DFT results

crystal, symmetry, case, method, remark, result, experimental value
BN2Sc, P-6m2, cell parameters taken from AlBN2, DFT-LDA, -, density of states N(E) averaged over approximately EF ± 0.2 eV 0.280 states/eV per atom; average Fermi velocity 2.911 10⁵ m/s, -
Nb6W, Fmmm, uniaxial strain ε = +2.4% along [100], DFT (PBE), -, density of states N(E) averaged over approximately EF ± 0.2 eV 1.130 states/eV per atom, -
Fe3Si, Fm-3m, -, SCAN, -, density of states N(E) averaged over approximately EF ± 0.2 eV 0.719 states/eV per atom; average Fermi velocity 4.017 10⁵ m/s; spin polarization near the Fermi level -35.83 %; largest on-site spin moment 2.550 μB, "ordered moment 1.35 μB (DO3 ordered, for Fe, polarized neutron diffraction)"
GePb5Si2, Cm, -, DFT (PBEsol), -, density of states N(E) averaged over approximately EF ± 0.2 eV 0.182 states/eV per atom, -
1T-NbTe2, P-3m1, -, DFT-LDA, -, density of states N(E) averaged over approximately EF ± 0.2 eV 0.673 states/eV per atom; average Fermi velocity 4.484 10⁵ m/s, -
CaGa2, P63/mmc, under 1 GPa pressure, DFT (PBE), -, density of states N(E) averaged over approximately EF ± 0.2 eV 0.136 states/eV per atom, -
ordered Nb0.5Ta0.5N, P-6m2, cell parameters taken from NbVN2, MS2, -, density of states N(E) averaged over approximately EF ± 0.2 eV 0.081 states/eV per atom, -
Pd, Fm-3m, -, DFT (PBE), -, density of states N(E) averaged over approximately EF ± 0.2 eV 2.244 states/eV per atom; average Fermi velocity 2.748 10⁵ m/s, -
L10 FePt, -, "under biaxial strain of +1.5% in the (001) plane, other dimensions fixed", LDA (VWN), -, density of states N(E) averaged over approximately EF ± 0.2 eV 0.705 states/eV per atom; average Fermi velocity 4.791 10⁵ m/s; spin polarization near the Fermi level -37.22 %; largest on-site spin moment 2.884 μB, "FePt (P4/mmm): ordered moment 2.8 μB (for Fe, by neutron diffraction, on a bulk sample)"
AlO3Ti, R3c, "+3% [1-100] uniaxial strain, lateral dimensions fixed", DFT (PBEsol), -, "density of states N(E) averaged over approximately EF ± 0.2 eV 0.526 states/eV per atom; spin polarization near the Fermi level 99.87 %; largest on-site spin moment 0.685 μB; uniaxial stress (+ tensile, − compressive) 10.40 GPa", -
Te2Zr, P-3m1, cell parameters taken from IrTe2, PBE+D3(BJ), -, "density of states N(E) averaged over approximately EF ± 0.2 eV 0.414 states/eV per atom; average Fermi velocity 4.492 10⁵ m/s; direction-averaged Drude plasma frequency 3.261 eV; bare in-plane plasma frequency ωp,ab 3.609 eV; unscreened plasma frequency along c 2.420 eV; ⟨ρλ⟩ (orientational average) 25.21 10⁻¹⁶ Ω m²", -
BiIW, P-6m2, -, rev-vdW-DF2, -, density of states N(E) averaged over approximately EF ± 0.2 eV 0.976 states/eV per atom, -
MoO5W, Amm2, -, DFT (PBE), -, density of states N(E) averaged over approximately EF ± 0.2 eV 0.336 states/eV per atom, -
Ti2Ru4RhAl3, P4mm, -2.25% biaxial strain in the (110) plane, DFT (PBEsol), -, density of states N(E) averaged over approximately EF ± 0.2 eV 0.469 states/eV per atom; average in-plane stress (tensile positive) -10.76 GPa, -
IrO5W, Amm2, under biaxial strain of +1.6% in the (001) plane, DFT (PBEsol), -, density of states N(E) averaged over approximately EF ± 0.2 eV 0.287 states/eV per atom; strain energy Es 11.90 meV per atom; average in-plane stress (tensile positive) 8.957 GPa, -
ZrVN2, R-3m, at 6 GPa, r2SCAN meta-GGA, -, density of states N(E) averaged over approximately EF ± 0.2 eV 0.457 states/eV per atom; average Fermi velocity 4.590 10⁵ m/s, -
D022 TiAl3, I4/mmm, -2.4% uniaxial strain along [110], DFT-LDA, -, "density of states N(E) averaged over approximately EF ± 0.2 eV 0.399 states/eV per atom; average Fermi velocity 4.870 10⁵ m/s; strain energy Es 8.213 meV per atom; uniaxial stress (+ tensile, − compressive) -7.538 GPa", -
CoNiRuSi6, I4mm, under 6 GPa pressure, PW91, -, density of states N(E) averaged over approximately EF ± 0.2 eV 0.340 states/eV per atom, -
LiGaTe2, R-3m, -, PW91, -, density of states N(E) averaged over approximately EF ± 0.2 eV 0.390 states/eV per atom; average Fermi velocity 4.387 10⁵ m/s, -
CNbV, P4/nmm, -, DFT (PBEsol), -, density of states N(E) averaged over approximately EF ± 0.2 eV 0.444 states/eV per atom, -
B2 CoFe, Pm-3m, at 12 GPa, DFT-LDA, -, density of states N(E) averaged over approximately EF ± 0.2 eV 0.933 states/eV per atom; spin polarization near the Fermi level -63.14 %; largest on-site spin moment 2.488 μB, CoFe (Pm-3m) at ambient pressure: ordered moment 2.9 μB (for Fe)
IMoSb, P-6m2, under 1.5 GPa pressure, DFT-LDA, -, density of states N(E) averaged over approximately EF ± 0.2 eV 0.931 states/eV per atom, -
Ir3Ni3GeSi2, P-6, -0.75% biaxial strain in the (0001) plane, DFT (PBE), -, density of states N(E) averaged over approximately EF ± 0.2 eV 0.546 states/eV per atom; strain energy Es 1.010 meV per atom; average in-plane stress (tensile positive) -1.794 GPa, -
ordered In0.5Al0.5P0.5Sb0.5, P3m1, "under biaxial strain of -2.4% in the (10-10) plane, other dimensions fixed", DFT (PBE), -, density of states N(E) averaged over approximately EF ± 0.2 eV 0.084 states/eV per atom; strain energy Es 13.15 meV per atom; average in-plane stress (tensile positive) -3.303 GPa, -
Ag3Au3Sn2, R-3m, -, DFT (PBEsol), -, density of states N(E) averaged over approximately EF ± 0.2 eV 0.260 states/eV per atom, -
AuCoLaNb, Amm2, cell parameters taken from LaZrCoAu, AM05, -, density of states N(E) averaged over approximately EF ± 0.2 eV 1.195 states/eV per atom; average Fermi velocity 2.396 10⁵ m/s, -
Ti2WMoSi4, Pmm2, +1.5% biaxial strain in the (001) plane, r2SCAN meta-GGA, -, density of states N(E) averaged over approximately EF ± 0.2 eV 0.382 states/eV per atom, -
TiV, P-6m2, -, MS2, -, density of states N(E) averaged over approximately EF ± 0.2 eV 1.636 states/eV per atom; average Fermi velocity 2.552 10⁵ m/s, -
ordered PdGe0.5Si0.5, P21, "under biaxial strain of +3% in the (100) plane, other dimensions fixed", DFT (PBE), -, density of states N(E) averaged over approximately EF ± 0.2 eV 0.295 states/eV per atom, -
AgCuPdSb, F-43m, -, WC, -, density of states N(E) averaged over approximately EF ± 0.2 eV 0.286 states/eV per atom; average Fermi velocity 8.311 10⁵ m/s, -
SiGa, I-4m2, on the lattice of SiSn, r²SCAN+rVV10, -, density of states N(E) averaged over approximately EF ± 0.2 eV 0.518 states/eV per atom; average Fermi velocity 9.871 10⁵ m/s, -
CSi2, P-3m1, -, GFN1-xTB (tight binding), doubtful: it relaxed to a cell whose proportions differ from the given one's by over 8%, density of states N(E) averaged over approximately EF ± 0.2 eV 0.162 states/eV per atom, -